Calculated properties

## monoclinic K₅NaI₆ (C2/m, #12)
r²SCAN+rVV10 shifted to the HSE06 gap results
zero-frequency electronic refractive index: 1.74
high-frequency dielectric constant ε∞: 3.04
refractive index at a wavelength of 589 nm: 1.78
Δn(λ → ∞): 0.000
optical anisotropy Δn (589 nm): 0.000
Abbe coefficient: 27

## monoclinic BaRh₂Si₉ (C2/c, #15)
r2SCAN results
non-SOC r2SCAN band gap: 0.13 eV

## Fr2HgPo2 (C2/m)
r²SCAN+rVV10 results
electron eff. mass (18° off the (100) normal): 0.19 m0
electron m* (∥ b): 0.25 m0
electron mass 18° off the c-axis: 0.39 m0

## tetragonal La₂Rh₃CuGa₄ (P4̄m2, #115)
r2SCAN results
electron occupation of the 5d subshell per lanthanum atom: 2.0
centroid of the occupied La 5d PDOS (EF = 0): -2.66 eV
electron occupation of the 4f subshell per lanthanum atom: 0.2
centroid of the occupied La 4f PDOS (EF = 0): -1.79 eV
electron occupation of the 4d subshell per rhodium atom: 8.4
centroid of the occupied Rh 4d PDOS (EF = 0): -2.47 eV

## tetragonal Zr₂MnGa₂ (P4/mbm, #127)
r2SCAN results
electron occupation of the 4p subshell per gallium atom: 2.5
centroid of the occupied Ga 4p PDOS (EF = 0): -2.56 eV

## Sc3Pd3Al2 (P63/mcm)
r2SCAN results
electron occupation of the 3d subshell per scandium atom: 1.8
centroid of the occupied Sc 3d PDOS (EF = 0): -1.88 eV
electron occupation of the 4d subshell per palladium atom: 9.3
centroid of the occupied Pd 4d PDOS (EF = 0): -3.89 eV
electron occupation of the 3p subshell per aluminum atom: 2.5
centroid of the occupied Al 3p PDOS (EF = 0): -3.36 eV

## orthorhombic gadolinium indate
r2SCAN results
elastic stiffness constant C44: 55.3 GPa
elastic stiffness constant C55: 63.3 GPa
elastic stiffness constant C66: 80.7 GPa

## rhombohedral bismuth triiodide
r²SCAN+rVV10 results
slope of Eg versus pressure: -78.0 meV/GPa
calculated change in band gap per unit volumetric strain: 0.93 eV
calculated direct-gap volume deformation potential aV: 1.00 eV
bulk modulus −V(∂P/∂V): 11.9 GPa
measured: bulk modulus 14 GPa (trigonal layered R-3, synchrotron XRD in diamond anvil cell)